First-principles data

Hf2 Sn1 Te6 (P3̄m1) by DFT-PBE → electronic density of states near the Fermi level (within about 0.2 eV) 0.297 states/eV per atom
Mo1 O6 W1, atomically thin sheet by LAK (remark: doubtful) → ionization energy 8.13 eV
MgCu2-type ScNi₂, -1% (001) biaxial strain by DFT-PBEsol → volume 13.1 Å³ per atom [expt.: unstrained ScNi2 (Fd-3m): volume = 13.72 Å³/atom (diffraction)]
VTaO4 (Cmmm), +2.4% uniaxial strain along [001] by DFT-PBE → maximum distance from V to its first-shell neighbors 2.046 angstrom, mean transverse normal strain -0.858 %
Cd2 F8 K1 Sc1 (Cm), uniaxial strain ∥ [010]: -0.75% by MACE-MPA-0 (machine-learned potential) → volume 19.0 Å³ per atom
Ba1 S3 Ti1 (R3m) by DFT-PBEsol → ΘD (elastic) 338.7 K
Co1 In1 Sn2 (P6̄m2) by MACE-MPA-0 (machine-learned potential) → lowest ω_opt(Γ) (< 0 if imaginary) 49.60 cm^-1
PbGeSSe (Pm), +2.4% biaxial strain in the (001) plane by rev-vdW-DF2 → lattice constant a 4.489 angstrom, cell length b 4.137 angstrom, unit cell dimension c 11.22 angstrom, calculated density 6.227 g cm⁻³, mean distance to the closest neighbouring atom 2.643 angstrom, minimum distance from Se to its nearest neighbors 2.604 angstrom
Ga2Al2PN3 (Amm2), Amm2 order by MACE-MPA-0 (machine-learned potential) → volume 13.3 Å³ per atom
In4GaP5 (R3m) by DFT-PBEsol → lowest ω_opt(Γ) (< 0 if imaginary) 39.43 cm^-1
ScInAl2N4 (I-4), -2% biaxial strain in the (001) plane by DFT (LDA) → total energy per atom referenced to zero strain 5.970 meV atom⁻¹, ⟨σ∥⟩ (tension positive) -4.051 GPa
Ba1 Nb4 O16 V2 (Amm2) by DFT-r2SCAN → net spin moment 0.00 μB/atom
Al4PAs3 (Amm2), +5.4% shear strain between [001] and [010] by DFT-PBEsol → lowest ω_opt(Γ) (< 0 if imaginary) 69.97 cm^-1
Ta1 W1 (Cmmm) by PBE+SOC → electronic density of states near the Fermi level (within about 0.2 eV) 0.783 states/eV per atom, Fermi velocity averaged over the Fermi surface 5.932 10⁵ m/s
SnGe (P63mc) by DFT-PBEsol → E − E(R3m) -45.59 meV atom⁻¹
ReMoS2Te2 (P3m1), +0.8% biaxial strain in the (0001) plane by PBE+D3(BJ) → electronic density of states near the Fermi level (within about 0.2 eV) 0.445 states/eV per atom, total energy per atom referenced to zero strain 1.319 meV atom⁻¹, ⟨σ∥⟩ (tension positive) 1.317 GPa
PtNi7Si8 (Cm) by GFN1-xTB (tight binding) (remark: doubtful: it relaxed to a cell whose proportions differ from the given one's by over 8%) → volume 14.2 Å³ per atom
Nd2 Ni1 O4 (I4/mmm), external pressure of 9 GPa by PBE+U (remark: not the ground state) → net spin moment 0.96 μB/atom
NbAg (Cmmm) by DFT-PBEsol → electronic density of states near the Fermi level (within about 0.2 eV) 0.752 states/eV per atom, Fermi velocity averaged over the Fermi surface 5.453 10⁵ m/s, Voigt–Reuss–Hill shear modulus 45.71 GPa, modulus of elasticity (Hill average) 125.0 GPa, VRH Poisson's ratio 0.367, longitudinal wave speed cL in a polycrystal 4.698 km/s
Ga1 Mg1 N4 Sc1 Sn1 (Pm), +2.4% (100) biaxial strain by DFT-PBEsol → lattice constant a 5.218 angstrom, cell length b 3.450 angstrom, unit cell dimension c 6.045 angstrom, calculated density 4.787 g cm⁻³, mean distance to the closest neighbouring atom 2.027 angstrom, minimum distance from N to its nearest neighbors 1.938 angstrom
high-temperature hexagonal CsCuCl3 (P63/mmc) by DFT-PBEsol → electronic density of states near the Fermi level (within about 0.2 eV) 0.875 states/eV per atom, spin polarization P close to the Fermi level -93.78 %, largest local magnetic moment (spin contribution) 0.478 μB [expt.: CsCuCl3 (hexagonal, P6122): ordered moment = 0.58 μB (for Cu, 4.2 K)]
Co1 Na2 O4 Pb1 (C2/m) by DFT-PBE → net spin moment 0.38 μB/atom
ZrMoSi4 (P2), +1.6% uniaxial strain along [001] by DFT (LDA) → volume 14.5 Å³ per atom
wurtzite ZnS (P6₃mc), initial structure: wurtzite by Stillinger-Weber (force field) → elastic tensor component C44 20.39 GPa [expt.: C44 = 28 GPa (single crystal, ultrasonic)]
rock-salt LiCl (Fm-3m) by PBE+D2 → electron band mass 0.47 mₑ
Pb1 S1 Se1 Sn1 (R3m), +2% (0001) biaxial strain, out-of-plane dimension fixed by optB88-vdW → computed Eg 0.47 eV
HfMo2N3 (P-3m1) by DFT-PBEsol → calculated density 11.00 g cm⁻³, mean distance to the closest neighbouring atom 2.164 angstrom, lattice constant a 3.082 angstrom, unit cell dimension c 7.568 angstrom, average distance from the Mo site to its 6 nearest neighbors 2.175 angstrom
wurtzite InSb (P6₃mc) by DFT-PBE → volume 36.5 Å³ per atom [expt.: InSb (F-43m): volume = 34.12 Å³/atom (diffraction)]
Ba2 O6 Ta1 Ti1 (P4/mmm) by MACE-MPA-0 (machine-learned potential) → Voigt–Reuss–Hill shear modulus 86.66 GPa, modulus of elasticity (Hill average) 216.9 GPa, elastic tensor component C11 292.1 GPa, elastic tensor component C12 99.23 GPa, elastic tensor component C13 87.55 GPa, elastic tensor component C33 200.1 GPa
face-centered cubic Cs by DFT-PBEsol → elastic tensor component C44 1.60 GPa
AgVO2F2 (P21/m) by PBE+U → computed Eg sampled on the k-grid (possibly larger than the full-zone gap, set to 0 when less than 0.1 eV) 1.35 eV
Co1 Cu1 Mn1 Ni5 (Pmmm) by DFT-PBE → electronic density of states near the Fermi level (within about 0.2 eV) 1.011 states/eV per atom, spin polarization P close to the Fermi level -25.54 %, largest local magnetic moment (spin contribution) 2.874 μB